compound; space group; system; method; remark; result; measured
tetragonal B2 Mo2 Ru1; P4/mbm, tetragonal; (210) surface; r2SCAN; -; work function 4.72 eV; -
trigonal Mo1 N1 S34 W18; P3m1, trigonal; -; r²SCAN+rVV10; -; "density 7.77 g/cm³; energy above competing phases 90 meV/atom; cohesive energy 5.74 eV/atom"; -
orthorhombic Al1 Ga1 S3; Cmc21, orthorhombic; -; r²SCAN+rVV10; -; exfoliation energy 17.9 meV/Å²; -
cubic Ru1 Sb2 Zr2; F-43m, cubic; -; r2SCAN; -; volume 23.2 Å³ per atom; -
stannite Cu2CdSiTe4; -; -; r²SCAN+rVV10; -; net moment 0.00 μB per atom; -
monoclinic As1 Sb1 Se3; P21/c, monoclinic; -; the study of doping limits (r²SCAN+rVV10, against HSE06's band edges); -; "p-type doping limit above the valence-band top 0.07 eV; n-type doping limit below the conduction-band bottom 0.33 eV"; -
trigonal Ga1 Pb1 Pt4 Y2; P-3m1, trigonal; (01-12) surface; PBEsol; -; work function 3.96 eV; -
trigonal C8 Hf13 P3 S3; P3m1, trigonal; -; r2SCAN; -; "density 10.62 g/cm³; energy above competing phases 35 meV/atom; cohesive energy 7.30 eV/atom; states at Fermi level 0.22 per eV per atom"; -
orthorhombic Hg1 O32 Sr23 Zr4; Cmmm, orthorhombic; (110) surface; r2SCAN; -; surface energy 0.62 J/m²; -
trigonal Hf5 Li2 N8 Sc2; P-3m1, trigonal; -; r2SCAN; -; "shear modulus 166 GPa; Young's modulus 393 GPa"; -
Mg3NiTi4N8; R-3m; (01-12) surface, slab: large; r2SCAN; -; "adsorption energy of H by r2SCAN -0.39 eV; adsorption energy of OH by r2SCAN 0.25 eV; adsorption energy of H less that of OH by r2SCAN -0.65 eV"; -
rhombohedral Cu12 Ir1 Mg8 Rh3; R-3m, rhombohedral; -; r2SCAN; -; volume 14.4 Å³ per atom; -
triclinic Ge1 Hg10 S8 Tc1 Te4; P1, triclinic; -; HSE06; -; theoretical least direct gap 0.69 eV; -
orthorhombic B12 Cs1 Hf3 Ta2; Pbcm, orthorhombic; -; r2SCAN; -; "density 8.22 g/cm³; energy above competing phases 35 meV/atom; cohesive energy 6.88 eV/atom; states at Fermi level 0.15 per eV per atom"; -
CsAlGeO4; P21; -; r²SCAN0; -; volume 17.1 Å³ per atom; -
monoclinic Ag4 As6 Hg1 O24 Pb1 Zn4; C2, monoclinic; (13-1) surface; r2SCAN; may be polar; surface energy 0.60 J/m²; -
monoclinic S6 Sb1 Si2 Tl1; C2/c, monoclinic; -; r²SCAN+rVV10; -; energy of formation -0.58 eV per atom; -
triclinic Be3 H4 Te5 Zn4; P1, triclinic; -; evGW0; -; theoretical band gap 3.33 eV; -
orthorhombic Cs2 Hf1 S4; Pbca, orthorhombic; P replacing S; r²SCAN+rVV10, against HSE06's band edges; -; "defect's donor level, below the conduction-band bottom 2.87 eV; defect's acceptor level, above the valence-band top 1.65 eV; defect's deepest level, from the nearer band edge 1.47 eV; peak energy of the acceptor's emission 1.17 eV; defect's classical barrier to capture 0.71 eV"; -
trigonal Ge2 Li1; P-3m1, trigonal; -; a learned potential, on a structure that the potential relaxed and DFT didn't; -; "volume by a learned potential, on a structure that it relaxed and DFT didn't 19.37 Å³ per atom; formation energy by a learned potential, on a structure that it relaxed and DFT didn't -0.122 eV per atom; energy above rivals by a learned potential, on a structure that it relaxed and DFT didn't 69 meV per atom"; -
B2 ScIr; Pm-3m; elements: metals; r2SCAN; -; energy of the cheapest swap of two unlike atoms 4.75 eV; -
cubic Al1 C1 La3; Pm-3m, cubic; -; r²SCAN+rVV10; -; "shear modulus 37 GPa; Young's modulus 92 GPa"; -
chalcopyrite copper indium sulfide; -; -; r²SCAN+rVV10; -; energy of formation -0.63 eV per atom; formation enthalpy -222 kJ/mol (give or take 0.034, from 902 to 1,110 K, by Knudsen-cell mass spectrometry)
monoclinic Li1 O48 W12 Y11; Cm, monoclinic; -; r²SCAN+U; -; "density 7.10 g/cm³; energy above competing phases 95 meV/atom"; -